A neutral Se-on-S antisite in Zr3S2Se4 in P-3m1 (36-atom cell, from the pure elements) was studied in PBE+D3(BJ), where its formation energy equals 0.52 eV.
Within PBEsol, AlCNb2 MAX phase(10-10) (10.7 Å thick film) is found to have a density of states within about 0.2 eV of the Fermi level of 0.580 states/eV per atom.
Be2SSe in P-4m2 was studied in optB88-vdW, where its volume equals 15.9 Å³ per atom.
monoclinic silver carbonate(001) (14.8 Å thick film) was studied in HSE06@PBE, where its electron affinity equals 5.13 eV.
Al3CuPt(11-20) in P3m1 (8.4 Å thick film) was studied in PBE (remark: doubtful: it includes the strain energy of another functional's geometry), where its surface energy equals 1.15 J/m².
Within PBE+D3(BJ), a two-dimensional crystal of FeS2Te2V in Cm (thickness of 2 layers) is found to have a magnetic moment of 0.16 μB per atom.
The (110) facet of zirconium nitride fluoride (ZrNF) in F-43m (3.6 Å thick film) was studied in AM05, where its surface energy equals 0.61 J/m².
Neutral antisite Al on the Nb sublattice in Al6NbW in Cmmm (32-site supercell) was studied in r2SCAN, where its density of states within about 0.4 eV of the Fermi level equals 0.316 states/eV per atom.
S replacing Sb in cubic gallium antimonide (sublattice concentration 1/16) was studied in PBEsol (remark: doubtful), where its substitution energy equals 0.01 eV.
Within vdW-DF-cx, a sheet of InTe in R3m (2 layers) is found to have an electron effective mass of 0.12 electron masses.
Within LDA, SeSn2Te(11-20) in R-3m (8.8 Å thick film) is found to have an electron affinity of 4.24 eV.
P replacing O (site 3 of 3) in brownmillerite-type In2O5Sr2 (P doping level: 10%) was studied in PBEsol+D3(BJ), where its net spin moment of the cell equals 0.995 μB and its largest spin moment on one atom equals 0.535 μB.
Se replacing P in AsPTa2 in Imm2 (Se doping level: 20%) was studied in PBE (remark: doubtful: the average over energy may be far from the value at the Fermi level itself, and can even change the other way), where its density of states within about 0.4 eV of the Fermi level equals 0.243 states/eV per atom.
beta-tin Si in I41/amd was studied in rSCAN, where its density of states within about 0.4 eV of the Fermi level equals 0.300 states/eV per atom.
A sheet of Mo2SeS3 in Cm (1 layer) was studied in HSE06@PBE, where its ionization energy equals 5.77 eV.
Experiment gives NbSiAs (P4/nmm) a volume of 16.04 Å³/atom (diffraction). NbSiAs in P4/nmm was studied in PBEsol, where its volume equals 15.8 Å³ per atom.
MoNiP2(11-20) in P63/mmc (6.6 Å thick film) was studied in r2SCAN (remark: doubtful: it includes the strain energy of another functional's geometry), where its surface energy equals 2.09 J/m².
NbO4Ti(100) in Cmmm (9.9 Å thick film) was studied in LDA, where its density of states within about 0.2 eV of the Fermi level equals 0.452 states/eV per atom.
The (010) surface of Al6As2PSb3 in Cm (18.7 Å film) was studied in PBE, where its computed smallest direct gap equals 0.945 eV.
Ga replacing Zn in zinc silicon nitride (ZnSiN2) in R3m ((0001) biaxial strain ε∥ = +0.8% (ordered-cell indexing), 1 of 7 sublattice sites) was studied in PBE+D3(BJ), where its lattice constant a equals 3.084 Å, its lattice constant c equals 15.44 Å, its mean distance from the doped site to its 4 nearest neighbours equals 1.927 Å and its change in volume per atom equals -0.368 %.
Within PW91, InO7ScSi2 in C2 is found to have an electron effective mass of 0.54 electron masses.
Experiment gives GaTe0.5Se0.5 (alloy, monoclinic, C2/m) a band gap of 1.8 eV (nanostructure, photoluminescence). Within HSE06@PBE, a sheet of Ga2TeSe in Cm (2 layers) is found to have a computed band gap of 1.81 eV.
β-ruthenium tetraphosphide(001) in P-1 (18.5 Å thick film) was studied in PBE, where its ionization energy equals 5.14 eV.
Within PBE, Cd replacing Na (3-fold site) in anticotunnite sodium sulfide (sublattice concentration 1/16) (remark: doubtful: it includes the strain energy of another functional's geometry) is found to have a substitution energy of 1.99 eV.
Within PBE, the (11-20) surface of w-BN in P63mc (5.1 Å film) is found to have an ionization energy of 6.56 eV.
A two-dimensional crystal of PtSe6SnTi in Cm (thickness of 3 layers) was studied in PBE+D3(BJ), where its ionization energy equals 5.37 eV.
C6Ti5V(010) in C2/m (13.6 Å thick film) was studied in PBE, where its work function equals 3.35 eV.
In experiments on bulk BAs (F-43m), the band gap is 1.8 eV (approximate value). A two-dimensional crystal of boron arsenide (BAs) in P63/mmc (1 monolayer) was studied in HSE06, where its computed band gap equals 1.19 eV.
P replacing Sn in half-Heusler PdSnZr (sublattice concentration 1/8) was studied in r2SCAN, where its substitution energy equals 0.58 eV.
GdPdRuSi2(100) in I-4m2 (8.2 Å thick film) was studied in PBE, where its magnetic moment equals 1.41 μB per atom.
TiSiCO6 in P2 was studied in PBEsol+U (remark: doubtful), where its electron effective mass equals 2.63 electron masses.
As measured, GeSe (Pnma) has a smallest direct gap of 1.52 eV (nanostructure, 4 layers, diffuse reflectance). Within PBE, a two-dimensional crystal of alpha-germanium selenide in Pnma (thickness of 3 layers) is found to have a computed smallest direct gap of 0.927 eV.